DFT results

## Mn-Rh compound MnRh (Pmma)
SevenNet-l3i5 (machine-learned potential) results
remark: not the ground state
atomic volume: 13.0 Å³ per atom
measured: MnRh (Pm-3m): volume = 14.10 Å³/atom (diffraction)

## B1 magnesium monosulfide
LDA results
atomic volume: 16.8 Å³ per atom
measured: volume = 17.61 Å³/atom (diffraction)

## Rh-In-Sn compound Rh<sub>2</sub>In<sub>2</sub>Sn (P-3m1), +1.5% (0001) biaxial strain
HSE results
atomic volume: 19.4 Å³ per atom

## lithium lanthanum niobium oxide (LiLa<sub>2</sub>NbO<sub>6</sub>) (P2<sub>1</sub>/c), +1% (001) biaxial strain
r2SCAN+D3(BJ) results
atomic volume: 12.9 Å³ per atom